Calculated properties

WMoO6 (Cmmm), at 15 GPa / r2SCAN meta-GGA / unit-cell edge length a 7.197 Å / cell length b 12.47 Å / c lattice constant 7.457 Å / density 5.596 g cm⁻³ / mean nearest-neighbor separation 1.862 Å / minimum first-shell coordination distance d_min of O 1.858 Å
trigonal ordered Mg₀.₁₂₅Zn₀.₈₇₅S (#156) / DFT (PBE) / unit-cell edge length a 7.742 Å / c lattice constant 6.335 Å / density 3.729 g cm⁻³ / mean nearest-neighbor separation 2.363 Å / minimum first-shell coordination distance d_min of S 2.349 Å / largest S–ligand distance in the first coordination shell 2.453 Å
trigonal silver copper chloride (AgCu₅Cl₆) (#156), ε_[112̄0] = -1.5%, uniaxial / DFT-LDA / unit-cell edge length a 3.684 Å / c lattice constant 19.11 Å / density 4.776 g cm⁻³ / mean nearest-neighbor separation 2.250 Å / minimum first-shell coordination distance d_min of Cl 2.216 Å / largest Cl–ligand distance in the first coordination shell 2.433 Å
tetragonal yttrium iron silicide (YFe₂Si₂) (#139), (001) plane strained biaxially by -1% / DFT (PBEsol) / unit-cell edge length a 3.880 Å / c lattice constant 9.585 Å / density 5.911 g cm⁻³ / mean nearest-neighbor separation 2.403 Å / minimum first-shell coordination distance d_min of Fe 2.249 Å / largest Fe–ligand distance in the first coordination shell 2.249 Å; vs measured: unstrained YFe2Si2 (ThCr2Si2 type, I4/mmm): a = 3.907, c = 9.927 Å
LaMn9P4 (I4/mcm) / DFT (PBE) / unit-cell edge length a 7.651 Å / c lattice constant 11.73 Å
SnGeSe4 (P2/m), +1.5% biaxial strain in the (100) plane / PBE+D3(BJ) / unit-cell edge length a 5.763 Å / cell length b 3.778 Å / c lattice constant 6.564 Å / density 5.893 g cm⁻³ / mean nearest-neighbor separation 2.638 Å / minimum first-shell coordination distance d_min of Ge 2.620 Å
tetragonal rubidium copper manganese sulfide (RbCuMnS₂) (#119), (001) plane strained biaxially by -3% / DFT (PBE) / unit-cell edge length a 3.880 Å / c lattice constant 14.14 Å / density 4.183 g cm⁻³ / mean nearest-neighbor separation 2.619 Å / minimum first-shell coordination distance d_min of S 2.409 Å / largest S–ligand distance in the first coordination shell 2.409 Å
Al4PAs2Sb (Pmm2), +0.5% uniaxial strain along [001] / DFT (PBEsol) / unit-cell edge length a 4.061 Å / cell length b 4.062 Å / c lattice constant 11.53 Å / density 3.584 g cm⁻³ / mean nearest-neighbor separation 2.467 Å / minimum first-shell coordination distance d_min of Al 2.413 Å
orthorhombic barium strontium titanium oxide (Ba₂SrTi₃O₉) (#25), ε_[100] = +1%, uniaxial / r2SCAN meta-GGA / unit-cell edge length a 3.999 Å / cell length b 11.85 Å / c lattice constant 4.004 Å / density 5.686 g cm⁻³ / mean nearest-neighbor separation 2.094 Å / minimum first-shell coordination distance d_min of Ba 2.792 Å
rhombohedral IrCu₅ intermetallic (#166), at 6 GPa / DFT (PBEsol) / unit-cell edge length a 4.253 Å / c lattice constant 14.37 Å / density 11.29 g cm⁻³ / mean nearest-neighbor separation 2.348 Å / minimum first-shell coordination distance d_min of Cu 2.309 Å / largest Cu–ligand distance in the first coordination shell 2.523 Å
ZnGeO2 (Cmc21) / DFT (PBE) / unit-cell edge length a 4.344 Å / cell length b 4.827 Å / c lattice constant 9.355 Å / density 5.757 g cm⁻³ / mean nearest-neighbor separation 1.911 Å
orthorhombic hafnium zirconium titanium oxide (Hf₂ZrTiO₈) (#25) / DFT (PBEsol) / unit-cell edge length a 3.525 Å / cell length b 3.530 Å / c lattice constant 10.27 Å / density 8.109 g cm⁻³ / mean nearest-neighbor separation 2.028 Å
trigonal MgZnSSe (#156) / DFT (PBE) / unit-cell edge length a 4.033 Å / c lattice constant 6.640 Å / density 3.563 g cm⁻³ / mean nearest-neighbor separation 2.454 Å / minimum first-shell coordination distance d_min of Se 2.478 Å / largest Se–ligand distance in the first coordination shell 2.527 Å
trigonal ScGe₂SbTe₅ (#156) / rVV10 / unit-cell edge length a 4.284 Å / c lattice constant 17.28 Å / density 5.742 g cm⁻³ / mean nearest-neighbor separation 2.963 Å
monoclinic lead titanium tin oxide (Pb₃Ti₂SnO₉) (#6), (001) plane strained biaxially by -2% / DFT (PBEsol) / unit-cell edge length a 5.601 Å / cell length b 3.880 Å / c lattice constant 9.044 Å / density 8.614 g cm⁻³ / mean nearest-neighbor separation 2.025 Å / minimum first-shell coordination distance d_min of Ti 1.788 Å
anatase-type iridium(IV) oxide / DFT (PBEsol) / unit-cell edge length a 3.872 Å / c lattice constant 9.589 Å / density 10.36 g cm⁻³ / mean nearest-neighbor separation 1.973 Å; vs measured: IrO2 (tetragonal, P42/mnm): density = 11.7 g/cm³ (298 K)
orthorhombic hafnium tantalum titanium oxide (HfTaTiO₆) (#44) / r2SCAN meta-GGA (remark: doubtful: the run may have ended in a false, metastable or unconverged electronic or spin state) / unit-cell edge length a 3.518 Å / cell length b 4.960 Å / c lattice constant 10.47 Å
tetragonal cesium rubidium tin iodide (CsRbSn₂I₆) (#123), at 2 GPa / DFT (PBEsol) / unit-cell edge length a 5.965 Å / c lattice constant 11.92 Å / density 4.768 g cm⁻³ / mean nearest-neighbor separation 3.224 Å / ⟨dNN⟩ (Sn site, 6-fold coordination) 2.981 Å
trigonal potassium dysprosium vanadium oxide (K₃DyV₂O₈) (#164) / PBE+U / unit-cell edge length a 6.013 Å / c lattice constant 7.688 Å; vs measured: a = 5.902, c = 7.605 Å (293 K, diffraction)
monoclinic ordered Sc₀.₈In₀.₂N (#12), ε_[010] = -1.5%, uniaxial / DFT (PBEsol) / unit-cell edge length a 10.56 Å / cell length b 3.146 Å / c lattice constant 7.812 Å / density 5.346 g cm⁻³ / mean nearest-neighbor separation 2.204 Å / minimum first-shell coordination distance d_min of In 2.294 Å
orthorhombic zinc silicon nitride / DFT (PBEsol) / unit-cell edge length a 5.240 Å / cell length b 6.241 Å / c lattice constant 5.029 Å / density 4.906 g cm⁻³ / mean nearest-neighbor separation 1.815 Å / minimum first-shell coordination distance d_min of N 1.741 Å; vs measured: a = 5.246, b = 6.28, c = 5.022 Å (powder XRD, on the paper's own axes)
rhombohedral lithium bismuth sulfide (Li₃BiS₃) (#161), at 10 GPa / DFT (PBEsol) / unit-cell edge length a 10.12 Å / c lattice constant 7.285 Å / density 5.022 g cm⁻³ / mean nearest-neighbor separation 2.403 Å / minimum first-shell coordination distance d_min of S 2.371 Å / largest S–ligand distance in the first coordination shell 2.598 Å
low quartz (silicon(IV) oxide), (0001) plane strained biaxially by -0.5% / DFT (PBEsol) / unit-cell edge length a 4.923 Å / c lattice constant 5.447 Å / density 2.618 g cm⁻³ / mean nearest-neighbor separation 1.620 Å / minimum first-shell coordination distance d_min of Si 1.620 Å / largest Si–ligand distance in the first coordination shell 1.624 Å; vs measured: unstrained SiO2 (α-quartz, P3121): a = 4.91, c = 5.371 Å (natural mineral, XRD Rietveld); unstrained SiO2 (β-quartz (low-temperature form, trigonal), P3121): density = 2.65 g/cm³ (293 K)
hexagonal molybdenum rhenium selenide (MoReSe₄) (#187) / rVV10 / unit-cell edge length a 3.379 Å / c lattice constant 12.91 Å / density 7.781 g cm⁻³ / mean nearest-neighbor separation 2.564 Å
monoclinic Na₂Co₂SeO₆ (#12) / PBE+U / unit-cell edge length a 5.263 Å / cell length b 8.950 Å / c lattice constant 5.790 Å / conventional unit cell angle β 108.7 °
rhombohedral CuBS₂ (#160) / DFT (PBE) / unit-cell edge length a 3.425 Å / c lattice constant 17.64 Å / density 3.848 g cm⁻³ / mean nearest-neighbor separation 1.982 Å
tetragonal copper thallium telluride (Cu₂TlTe₂) (#139), at 3 GPa / DFT (PBE) / unit-cell edge length a 3.931 Å / c lattice constant 15.21 Å / density 8.292 g cm⁻³ / mean nearest-neighbor separation 2.787 Å / minimum first-shell coordination distance d_min of Tl 3.468 Å / largest Tl–ligand distance in the first coordination shell 4.279 Å; vs measured: Cu2TlTe2 (I4/mmm) at ambient pressure: c = 15.21 Å (single crystal, single-crystal X-ray diffraction)
orthorhombic Pt₃Pd intermetallic (#65) / DFT (PBEsol) / unit-cell edge length a 5.538 Å / cell length b 7.810 Å / c lattice constant 2.755 Å / density 19.28 g cm⁻³ / mean nearest-neighbor separation 2.755 Å / minimum first-shell coordination distance d_min of Pd 2.755 Å
FeB2N3 (R32), spins ferromagnetic / DFT (PBEsol) / unit-cell edge length a 4.464 Å / c lattice constant 18.48 Å / density 3.734 g cm⁻³ / mean nearest-neighbor separation 1.510 Å
Hf2S3Se, sheet, +1.5% uniaxial strain in its plane, at right angles to a shortest lattice vector / DFT (PBE) / unit-cell edge length a 3.665 Å / cell length b 6.454 Å / mean nearest-neighbor separation 2.573 Å / thickness d from the bottommost to the topmost atom 3.041 Å / minimum first-shell coordination distance d_min of S 2.543 Å / largest S–ligand distance in the first coordination shell 2.567 Å
orthorhombic cadmium tin zinc oxide (Cd₂SnZnO₄) (#38) / PBE+D3(BJ) (remark: doubtful) / unit-cell edge length a 4.318 Å / c lattice constant 7.277 Å / mean nearest-neighbor separation 2.151 Å / largest O–ligand distance in the first coordination shell 2.313 Å
tetragonal rhenium molybdenum oxide (ReMoO₆) (#99) / DFT (PBEsol) / unit-cell edge length a 5.330 Å / c lattice constant 3.802 Å / density 5.813 g cm⁻³ / mean nearest-neighbor separation 1.841 Å / minimum first-shell coordination distance d_min of O 1.795 Å / largest O–ligand distance in the first coordination shell 2.007 Å